DFT results

1. AlGaN2 (space group Cm), (100) plane strained biaxially by -0.75%: r2SCAN meta-GGA me* 0.26 m_e
2. S (space group I4/mmm), P = 2 GPa: optB88-vdW cell volume per atom 21.1 A^3/atom [experimental value: S (Fddd) at ambient pressure: volume 25.32 Å³/atom (diffraction)]
3. Sn4SiGe3 (space group R3m): SCAN density of states within about 0.2 eV of the Fermi energy 0.112 states/eV per atom
4. AgPd5 (space group C2/m): DFT-LDA calculated E_gap 0.00 eV
5. Al2AgCuS3Te (space group Pm): HSE06 hybrid DFT mass density 4.123 g/cm^3, ⟨dNN⟩ 2.325 Å, cell parameter a 6.756 Å, unit cell dimension b 7.852 Å, lattice constant c 7.183 Å, β (conventional cell) 108.3 degrees
6. NiPdZr2Si4 (space group Pm): DFT-LDA (remark: doubtful: it includes the strain energy of another functional's geometry) formation energy -0.52 eV/atom
7. AuLiRb2H6 (space group I4/mmm), -0.5% [100] uniaxial strain: r2SCAN meta-GGA (remark: doubtful) mh* (harmonic average over directions) 0.878 m_e
8. Ni10Pd4CoFe (space group C2/m), -0.5% [010] uniaxial strain: BEEF-vdW calculated E_gap 0.00 eV
9. PbZn4S3Se2 (space group I4mm): r2SCAN meta-GGA density of states within about 0.2 eV of the Fermi energy 0.084 states/eV per atom
10. KLiWO4 (space group I-4): GW (G0W0@HSE06) calculated minimum direct band gap 7.689 eV
11. Nb3Au2 (space group I4/mmm): PBEsol+DMFT max. long-lived d moment (PM state) 0.086 μB, largest instantaneous d-shell magnetic moment 1.761 μB, quasiparticle mass enhancement 1.104
12. ZnPbTe2 (space group R3m), under biaxial strain of +2% in the (0001) plane, other dimensions fixed: SG4 mh* (harmonic average over directions) 0.448 m_e
13. WV2Si6 (space group C222), +1% [001] uniaxial strain: r2SCAN meta-GGA cell parameter a 4.570 Å, unit cell dimension b 7.889 Å, lattice constant c 6.431 Å, mass density 6.505 g/cm^3, ⟨dNN⟩ 2.491 Å, minimum first-shell coordination distance d_min of W 2.563 Å
14. Pd8Mn (space group I4/mmm), spins ferromagnetic: DFT (PBEsol) cell volume per atom 14.4 A^3/atom
15. TiHfCa2O6 (space group I4/m), +1.6% [100] uniaxial strain: GW (G0W0@r2SCAN) calculated minimum direct band gap 4.826 eV
16. GaSc2F9 (space group P-3m1), ε = -3.6% along [0001], all other strain components zero: GLLB-SC (remark: doubtful) mh* (harmonic average over directions) 2.240 m_e
17. PdTa2O6 (space group P-421m): r2SCAN meta-GGA optical reflectance for 589 nm light 25.34 %, index of refraction n for 589 nm light 2.903, k at 589 nm 0.566, index of refraction n for 193 nm light 1.651, k at 193 nm 1.200
18. In4NSb3 (space group R3m), P = 1.5 GPa: HSE06 hybrid DFT cell volume per atom 29.0 A^3/atom
19. AlRuBi2O6 (space group R-3), (0001) plane strained biaxially by +0.5%: HSEsol largest on-site spin moment 0.765 μB
20. Co3Cu3Sn2 (space group Pmmm), +2% uniaxial strain along [010]: DFT (PBEsol) net magnetic moment μ 0.19 μ_B/atom
21. TaMoVO6 (space group P42nm): SevenNet-l3i5 (machine-learned potential) (remark: not the ground state; doubtful: it relaxed to a cell whose proportions differ from the given one's by over 8%) cell volume per atom 11.8 A^3/atom
22. Pd2YGe2 (space group P4/nmm): DFT (PBEsol) K0 128 GPa
23. Co3Ni (space group P63/mmc), at 8 GPa: vdW-DF-cx net magnetic moment μ 1.34 μ_B/atom
24. SnCd2Se3S (space group Cm), +3.6% [001] uniaxial strain: B3PW91 calculated minimum direct band gap 2.390 eV
25. CuNi6Ir (space group P4/mmm): r2SCAN meta-GGA formation energy 0.02 eV/atom
26. Ta7Mo (space group Pmmm): MACE-MPA-0 (machine-learned potential) K0 217 GPa
27. Pb5SnSe3S3 (space group P4/mmm): rev-vdW-DF2 formation energy -0.59 eV/atom
28. Pd3Co5 (space group Pmm2): PET-OMat-S (machine-learned potential) Hill shear modulus 69.85 GPa, Young's modulus E in the Hill approximation 181.9 GPa, Poisson's ratio νH in the Hill approximation 0.302, longitudinal sound velocity vl (polycrystalline) 4.959 km/s, transverse acoustic velocity vT in polycrystalline form 2.639 km/s, elastic Debye temperature θD 376.2 K
29. HNiO2 (space group Pmn21): BEEF-vdW (remark: doubtful: it includes the strain energy of another functional's geometry) formation energy -0.80 eV/atom [experimental value: HNiO2 (phase not stated): formation enthalpy -391.2 kJ/mol, or -1.014 eV/atom (298 K)]
30. CoTlF6 (space group R-3): r2SCAN meta-GGA formation energy -2.03 eV/atom
31. beta1-AlCu3, +0.5% [111] uniaxial strain: EAM (force field) cell volume per atom 11.3 A^3/atom
32. C16H11ClO (space group P1): RS-DDH calculated E_gap 4.10 eV